Compound	Symmetry	Case	Theory	Remark	Result	observed
CaCl2-type CaBr2	Pnnm	-	PBEsol	-	volume 32 Å³/atom	volume = 32.74 Å³/atom (diffraction)
Hg2Zn2TeSSe2	R3m	superlattice with a 2 + 2 repeat	Stillinger-Weber (force field)	-	volume 26 Å³/atom	-
TaNbW2Ge2Si6	Pm	superlattice with a 1 + 1 repeat	LDA	doubtful: it includes the strain energy of another functional's geometry	energy of formation -0.4 eV/atom	-
Bi2Se2Te	-	sheet	LAK	-	ionization energy 6.2 eV	-